With PBE+D3, we obtain for β-GaS (space group P63/mmc) (-0.75% biaxial strain in the (0001) plane) a lowest optical phonon frequency at Γ (imaginary shown as negative) of 21.84 cm^-1.
Calculations on orthorhombic GeO$_{6}$Si$_{2}$ (space group C222) (+1% equibiaxial strain in (010)) with DFT-PBEsol yield an energy relative to the unstrained structure of 1.525 meV/atom and an average in-plane normal stress (+ tensile, − compressive) of 1.764 GPa.
With SevenNet-0 (machine-learned potential), we obtain for HfMoN2 (space group P-3m1) a formation energy per atom of -1.0 eV per atom.
With DFT-HSE06, we obtain for In3Ga2PAs4 (space group Imm2) (+6.75% shear strain between [001] and [010]) a calculated energy band gap of 0.3 eV.
With DFT (LDA), we obtain for tetragonal As$_{3}$Ca$_{2}$Cd$_{3}$ (space group P4mm) (remark: doubtful) an average DOS within approximately ±0.2 eV of the Fermi level of 0.361 states/eV per atom.
With LDA (VWN), we obtain for Hf3ZrO8 (space group Cmmm) a calculated lowest direct bandgap of 3.356 eV.
Calculations on trigonal Hf$_{2}$O$_{6}$Zr (space group P-3m1) (under 5 GPa) with DFT-PBEsol yield a cell parameter a of 3.549 Å, a c of 8.695 Å, a density ρ of 9.527 g/cm³, a ⟨d$_{NN}$⟩ of 2.170 Å, a shortest bond length from Zr to its first coordination sphere of 2.177 Å and a d$_{max}$ from Zr to its first coordination shell of 2.185 Å.
With PBE+U, we obtain for monoclinic Fe$_{3}$Li$_{2}$NbO$_{8}$ (space group Cc) a net magnetization of 0.0 μB/atom.
Calculations on orthorhombic C$_{2}$Cd$_{2}$Mo (space group Imm2) with DFT-PBEsol yield a formation energy per atom of 1.0 eV per atom.
With RPBE, we obtain for monoclinic AgCu$_{2}$Ge (space group Pm) (ε_[010] = -3%, uniaxial) an average DOS within approximately ±0.2 eV of the Fermi level of 0.266 states/eV per atom.
Calculations on tetragonal Al$_{3}$AsSb$_{2}$ (space group I-4m2) with DFT (LDA) yield a conduction-band effective mass of 0.14 m_0.
With PET-OMAD-S+D3(BJ) (machine-learned potential), we obtain for rhombohedral In$_{2}$N$_{5}$Sc$_{3}$ (space group R-3m) (ε_[0001] = -1%, uniaxial) a mean atomic volume of 11 Å³ per atom.
With DFT (LDA), we obtain for W3ReS2Se6 (space group Pm) (+1% biaxial strain in the (001) plane) a calculated energy band gap of 0.0 eV.
Calculations on tetragonal Gd$_{2}$MoO$_{8}$Si (space group I-4) (+0.75% equibiaxial strain in (001)) with CHGNet 0.3.0 (machine-learned potential) yield a mean atomic volume of 13 Å³ per atom.
Calculations on trigonal B$_{3}$Ga$_{3}$N$_{4}$P$_{2}$ (space group P3m1) (under 3 GPa) with r2SCAN+rVV10 yield a mean atomic volume of 11 Å³ per atom.
Calculations on tetragonal Al$_{2}$NP (space group P-4m2) with DFT-PBEsol yield a formation energy per atom of -0.8 eV per atom.
Calculations on Co7PtPd6 (space group P4/mmm) (at 4 GPa) with vdW-DF2 yield a net magnetization of 1.1 μB/atom.
Calculations on 8H-SiC (space group P63mc) (started as P63mc (form 1)) with DFT-PBE (remark: doubtful: it includes the strain energy of another functional's geometry) yield a formation energy per atom of -0.2 eV per atom. As measured, SiC (cubic, beta, F-43m) has a formation enthalpy of -65.3 kJ/mol (298.15 K).
With SevenNet-l3i5 (machine-learned potential), we obtain for full-Heusler AlFe$_{2}$V a mean atomic volume of 12 Å³ per atom.
Calculations on cubic CuMn$_{2}$S$_{4}$ (space group Fd-3m) (under 1.5 GPa) with AM05 yield an average DOS within approximately ±0.4 eV of the Fermi level of 0.644 states/eV per atom, a spin polarisation near the Fermi level of -16.93 % and a maximum local spin moment of 2.821 Bohr magnetons.
With r2SCAN+rVV10, we obtain for tetragonal Cd$_{2}$SSe (space group P4/mmm) a mean atomic volume of 21 Å³ per atom.
With DFT-r2SCAN, we obtain for hexagonal Cs$_{2}$S (space group P6$_{3}$/mmc) a mean atomic volume of 38 Å³ per atom. Experiment gives Cs2S (Pnma) a volume of 39.93 Å³/atom (diffraction).
With DFT-PBEsol, we obtain for IrNiSi4 (space group P4/mmm) a density ρ of 7.120 g/cm³, a ⟨d$_{NN}$⟩ of 2.369 Å, a cell parameter a of 3.922 Å, a c of 5.506 Å and an average Ir-site bond length (8 nearest neighbors) of 2.439 Å.
With DFT-r2SCAN, we obtain for monoclinic CN$_{2}$NbZr$_{2}$ (space group Cm) (Cm-type order, 56% pairs of dissimilar atoms) a formation energy per atom of -1.1 eV per atom.
Calculations on tetragonal O$_{4}$ScTa (space group I-4m2) (ε_[100] = +3%, uniaxial) with PET-OMat-S (machine-learned potential) yield an energy relative to the unstrained structure of 10.51 meV/atom and a uniaxial stress (tension positive) of 8.325 GPa.
Calculations on CoNi3Si8 (space group Pmmm) (-1% biaxial strain in the (001) plane) with DFT-r2SCAN yield a mean atomic volume of 13 Å³ per atom.
With DFT-PBE, we obtain for BaPb2Sn3O9 (space group P4/mmm) (+1% biaxial strain in the (001) plane) a conduction-band effective mass of 0.19 m_0.
With non-SCC DFTB (tight binding), we obtain for stishovite (SiO2) (space group P42/mnm) (+4.5% uniaxial strain along [110]) an energy relative to the unstrained structure of 25.98 meV/atom and a uniaxial stress (tension positive) of 23.24 GPa.
Calculations on CdSnP2 (space group P3m1) (+1.5% uniaxial strain along [11-20]) with PET-MAD-S 1.6 (machine-learned potential) yield a mean atomic volume of 26 Å³ per atom.
Calculations on cubic AgMg$_{2}$Zn (space group Fm-3m) (under 8 GPa) with DFT-PBEsol yield an average DOS within approximately ±0.2 eV of the Fermi level of 0.253 states/eV per atom and an average v$_{F}$ of 12.98 10⁵ m/s.
Calculations on cubic As$_{4}$OY$_{4}$Zn (space group P-43m) with SevenNet-0 (machine-learned potential) (remark: without LO-TO splitting) yield a highest optical phonon frequency at Γ of 439 cm^-1.
Calculations on orthorhombic MoO$_{6}$W (space group Pmm2) with DFT-PBEsol (remark: doubtful: the gap is so narrow that the bands may be inverted) yield a conduction-band effective mass of 0.22 m_0.